Q: What does PBEsol give for orthorhombic tridymite (silicon(IV) oxide) (C2221)?
A: The theoretical E_g (direct) is 5.530 eV.
In the lab, SiO2 (P42/mnm) shows an optical gap of 8.75 eV (single crystal, 290 K, optical absorption threshold).